DFT results

| Crystal | Space group | Case | Method | Remark | Theoretical band gap [eV] | expt. |
|---|---|---|---|---|---|---|
| Ga2Al2P3N | P3m1 | - | DFT-r2SCAN | - | 0.00 | - |
| Zr3N2 | R-3m | uniaxial ε_[1-100] = +2.4%, ε⊥ = 0 | OFR2 | - | 0.00 | - |
| tetragonal KN3 | - | uniaxial strain ε = -2% along [100] | DFT-HSE06 | - | 5.54 | - |
| Al3Cu2Sc | P6/mmm | - | DFT-r2SCAN | - | 0.00 | - |
| Mg3HgO4 | P3m1 | - | PBEsol+D3(BJ) | - | 0.28 | - |
| MnMgP | P4/nmm | - | WC | - | 0.00 | - |
| LiCuSc2Se4 | I-42m | +1.8% shear strain between [100] and [001] | DFT-HSE06 | - | 2.63 | - |
| Cd2BeTe3 | P3m1 | - | DFT-PBEsol | - | 1.05 | - |
| MoOBr4 | P1 | - | rVV10 | - | 0.50 | - |
| CdZnHfSc | P4mm | same cell size and shape as ScHfZnIn | MS0 | - | 0.00 | - |
| Cd2Rb2F4BrCl | I4mm | 1 GPa | DFT-HSE06 | - | 4.69 | - |
| AgScSe2 | R3m | uniaxial strain ε = -1.5% along [0001] | N12-SX | - | 1.70 | - |
| Al3BNP3 | Cm | - | DFT-HSE06 | - | 0.91 | - |
| WMn2 | I4/mmm | - | DFT-PBEsol | doubtful: it relaxed to a cell whose proportions differ from the given one's by over 8% | 0.00 | - |
| SnNa2TeO6 | R3 | uniaxial strain ε = -2% along [0001] | DFT (LDA) | - | 2.58 | - |
| TlCsO2 | R-3m | (0001) in-plane biaxial strain of -0.75% | DFT (LDA) | - | 1.26 | - |
| Ca4Sc6O13 | I-43m | - | mBJ | - | 5.98 | - |
| wurtzite BeTe | P63mc | +1.5% biaxial strain in the (11-20) plane | GW (G0W0 from r2SCAN) | - | 3.18 | unstrained BeTe (F-43m): band gap 2.8 eV (indirect) |
| SnHgCuLiS4 | I-4 | - | r2SCAN+SOC | - | 0.62 | - |
| Ag | Fm-3m | uniaxial strain ε = +1.6% along [111] | AM05 | - | 0.00 | unstrained Ag (Fm-3m): band gap 0 eV (a metal, no gap) |
| Pt2SnS4Se2 | P3m1 | uniaxial strain ε = -1.5% along [1-100] | DD-PBE0 | - | 0.84 | - |
| HgLiBr3 | C2/m | (001) in-plane biaxial strain of +0.5% | PBEsol+D3(BJ) | - | 1.81 | - |
| PtSnS3Se | Pm | - | HSE06+D3(BJ) | - | 1.26 | - |
| In2GaAs2Bi | Cm | same cell size and shape as In2GaAs2Sb | HISS | - | 0.00 | - |